First-principles data

compound, space group, case, functional, remark, highest Γ-point phonon frequency [1/cm], experimental value
tetragonal TaW3Si8, "I4/mmm, tetragonal", -, MACE-MPA-0 (machine-learned potential), without LO-TO splitting, 409, -
orthorhombic ScInN2, "Pmmn, orthorhombic", -, PET-OMat-S (machine-learned potential), without LO-TO splitting, 544, -
layered perovskite Li2SrTa2O7, "I4/mmm, tetragonal", (001) in-plane biaxial strain of -1.2%, DFT (PBE), without LO-TO splitting, 753, -
orthorhombic MnZn3SeTe3, "Amm2, orthorhombic", -, PET-OMat-S (machine-learned potential), without LO-TO splitting, 192, -
graphite (C), P63/mmc, +3% biaxial strain in the (0001) plane, r²SCAN+rVV10, without LO-TO splitting, 1404, "unstrained C (graphite, P63/mmc): highest zone-centre phonon 1588 cm⁻¹ (E2u intralayer mode, IR active, infrared reflectance)"
tetragonal Al2TaNbO8, "I-4, tetragonal", -, SevenNet-l3i5 (machine-learned potential), without LO-TO splitting, 779, -
tetragonal PbCaHf2O6, "P4/mmm, tetragonal", -, r2SCAN meta-GGA, without LO-TO splitting, 854, -
rhombohedral GaAlAsSb, "R3m, rhombohedral", -, PET-OMat-S (machine-learned potential), without LO-TO splitting, 313, -
zinc-blende SiGe, F-43m, at 4 GPa, revTPSS, without LO-TO splitting, 428, "Si0.5Ge0.5 (diamond-type random alloy, Fd-3m): highest zone-centre phonon 490 cm⁻¹ (film, 300 K, Raman scattering)"
wurtzite GaN, P63mc, +2.4% biaxial strain in the (11-20) plane, r2SCAN meta-GGA, without LO-TO splitting, 658, "unstrained GaN (P63mc): highest zone-centre phonon 692 cm⁻¹ (300 K, inelastic x-ray scattering)"
tetragonal GeBiSbS4, "I-4m2, tetragonal", -, PET-OMAD-S (machine-learned potential), without LO-TO splitting, 229, -
cristobalite-type BPO4, I-4, +1.5% biaxial strain in the (001) plane, MACE-MPA-0+D3(BJ) (machine-learned potential), without LO-TO splitting, 1086, -
trigonal germanium carbide (GeC), "P3m1, trigonal", (0001) in-plane biaxial strain of -1.5%, r2SCAN meta-GGA, without LO-TO splitting, 804, -
tetragonal LaLuAl2O6, "P4/mmm, tetragonal", -, MACE-MPA-0 (machine-learned potential), without LO-TO splitting, 803, -
rock-salt aluminum nitride, -, (001) in-plane biaxial strain of -3%, MEAM (force field), without LO-TO splitting, 617, "AlN (F-43m): highest zone-centre phonon 646 cm⁻¹ (film, infrared spectroscopic ellipsometry)"
L12 YAl3, Pm-3m, -, DFT-LDA, without LO-TO splitting, 302, -
CaHfMoO6, P312, -, MACE-MPA-0 (machine-learned potential), without LO-TO splitting, 701, -
HgSO4, F-43m, -, r²SCAN+rVV10, without LO-TO splitting, 1130, -
cubic MgScAgTl, "F-43m, cubic", -, DFT (PBE), without LO-TO splitting, 199, -
tetragonal Ba2ScTaO6, "P4/mmm, tetragonal", -, DFT (PBE), without LO-TO splitting, 716, -
tetragonal HfGeN2, "P4/mmm, tetragonal", -, r2SCAN meta-GGA, doubtful: two programs disagree under PBEsol; without LO-TO splitting, 433, -
Ce2AsO2, I4/mmm, -, SevenNet-0 (machine-learned potential), without LO-TO splitting, 418, -
tetragonal PbMgS2, "I4/mcm, tetragonal", -, DFT (PBE), without LO-TO splitting, 340, -
BiBr, C2/m, on the lattice of BiI, PET-OMAD-S+D3(BJ) (machine-learned potential), without LO-TO splitting, 143, -